* AuLa2 (Pnma, no. 62), (001) facet, 4.7 Å thick film: r²SCAN work function 2.52 eV
* MgNi5P2 (Immm), (010) surface, 6.4 Å film: BEEF-vdW density of states within about 0.2 eV of the Fermi level 0.891 states/eV per atom
* Pd2Y3 (P4/mbm, no. 127), (100) facet, 7.7 Å thick film: r²SCAN mean distance to the nearest neighbour 2.807 Å, distance between the film's outermost nuclei 6.277 Å, shortest distance between two atoms 2.759 Å
* MgGeP2 (I-42d), Bi substituting for Mg, 1 in 10: PBEsol (remark: doubtful: the moment doesn't fit the electron count, so bands are partly filled on this k-mesh) net spin moment of the cell 0.642 μB, largest spin moment on one atom 0.093 μB
* IrHf2Si2 (P4/mbm, no. 127), (100) facet, 6.2 Å thick film: optPBE-vdW density of states within about 0.2 eV of the Fermi level 0.644 states/eV per atom
* Ca9Mg9Pd16Au2Si18 (C2/m), far pair: r²SCAN shortest distance between the two Au atoms 4.653 Å
* SnTiSr2O6 (Fm-3m, no. 225): r²SCAN formation energy -2.99 eV per atom
* Mn2VTiS8 (P-1, no. 2): r2SCAN+rVV10 volume 18.3 Å³ per atom
* Bi2AuLa (P4/nmm, no. 129): AM05 density of states within about 0.4 eV of the Fermi level 0.404 states/eV per atom
* NbSeTe (R3m, no. 160), two-dimensional structure, N = 3 layers: rVV10 (remark: doubtful) work function 5.41 eV
* CuBC4N4 (P-43m, no. 215): HSE06 lattice constant a 5.438 Å [expt.: a = 5.431 Å (X-ray diffraction)]
* RuIr (I41/amd): r²SCAN density of states within about 0.2 eV of the Fermi level 0.895 states/eV per atom, mean Fermi velocity 6.654 10⁵ m/s
* CuAg3Ga2Al2Te8 (C2): r²SCAN mean electron effective mass 0.09 electron masses
* SnZnSc (Pnma, no. 62), (010) facet, 6.4 Å thick film: MACE-MPA-0 (machine-learned potential) surface energy 0.84 J/m²
* Hf2TaSi2 (P4/mbm), (100) surface, 10.2 Å film: HSE06 calculated band gap 0.00 eV
* Sn2TaS4Se2 (P1, no. 1): HSEsol density of states within about 0.4 eV of the Fermi level 0.151 states/eV per atom
* akimotoite (MgSiO3): GW (G₀W₀@r2SCAN) calculated widest gap near the Fermi level 9.285 eV, calculated gap between filled and empty levels 9.285 eV [expt.: MgSiO3 (enstatite, Pbca): band gap = 8.8 eV (300 K, normal-incidence specular reflectance)]
* YbTl3, (111) film, about 8 Å thick, with Pb for the outermost Tl: HSE06 (remark: doubtful) work function 3.76 eV
* α-MoO3, substitutional palladium impurity at the molybdenum site (Pd_{Mo}), 25% Pd doping: r2SCAN+rVV10 lattice constant b 3.738 Å, lattice constant c 3.869 Å, mean distance from the doped site to its 4 nearest neighbours 1.896 Å
* Pb3Ca5 (P63/mcm, no. 193), (10-11) facet, 13.0 Å thick film: HSE12s calculated band gap 0.00 eV
* GaAl4B7P12 (Cm, no. 8), short dopant–dopant distance: HSE06 (remark: doubtful: the reference from which the result counts may be unsound) interaction energy of the pair (negative for attraction) -0.492 eV
* Ba3SiO5 (I4/mcm, no. 140), substitutional tellurium impurity at the silicon site (Te_{Si}), 1 out of 4: r2SCAN+D4 substitution energy 7.44 eV
* AgP3O8 (C2/m), Cd substituting for Ag, 1 in 4: r2SCAN+D3(BJ) (remark: doubtful: it relaxed to a cell whose proportions differ from the given one's by over 8%) substitution energy 0.31 eV
* HfSiC2 (P-4m2, no. 115): r²SCAN lattice constant a 3.299 Å, lattice constant c 4.801 Å
* Pd2Te3 (R-3m, no. 166), (10-11) facet, 14.3 Å thick film: PBEsol density of states within about 0.2 eV of the Fermi level 0.481 states/eV per atom
* InKS (Cmcm, no. 63), substitutional selenium impurity at the sulfur site (Se_{S}), 1 out of 12: r²SCAN lattice constant a 3.970 Å, lattice constant b 14.91 Å, lattice constant c 6.085 Å, mean distance from the doped site to its 2 nearest neighbours 2.709 Å, change in volume per atom 0.924 %
* Sc4AgCu2Al (R-3m), neutral Cu-on-Ag antisite, 32-atom cell: HSE06 density of states within about 0.4 eV of the Fermi level 0.564 states/eV per atom
* Ta6Nb (C2/m), (100) surface, 5.1 Å film: PBEsol density of states within about 0.2 eV of the Fermi level 1.180 states/eV per atom
* zinc-blende InP (F-43m): DD-RSH-CAM calculated widest gap near the Fermi level 1.180 eV, calculated gap between filled and empty levels 1.180 eV [expt.: band gap = 1.35 eV (sphalerite, at Γ)]
* Cr3WZr2 (R-3m, no. 166): r²SCAN density 9.131 g/cm³, mean distance to the nearest neighbour 2.701 Å, lattice constant a 5.099 Å, lattice constant c 12.65 Å, mean distance from Cr to its 6 nearest neighbours 2.557 Å
* GdGa2 (P6/mmm): r2SCAN-L net magnetic moment 2.38 μB per atom
* CuAg3 (R-3m, no. 166), (11-20) facet, 4.2 Å thick film: PBEsol work function 4.37 eV